| Crystal | Symmetry | System | experiment | Method | Remark | Result |
|---|---|---|---|---|---|---|
| LiIn<sub>2</sub>AsS<sub>2</sub> | I-4m2, no. 119 | - | - | B3LYP | - | calculated E<sub>g</sub>^dir 1.870 eV |
| C<sub>18</sub>H<sub>10</sub>Cl<sub>2</sub> | P-1, no. 2 | pressurized to 1 GPa | C18H10Cl2 (P-1) at ambient pressure: volume 10.80 Å³/atom (293 K, diffraction) | r2SCAN+D3(BJ) | - | volume 9.7 Å3/atom |
| common salt | R3m, no. 160 | - | - | PBEsol+D3 | - | directionally averaged hole effective mass (harmonic mean) 2.165 m0 |
| Cu3AgZn | C2/c | - | - | PET-OMat-S (machine-learned potential) | without LO-TO splitting | highest Γ-point phonon frequency 221 cm^-1 |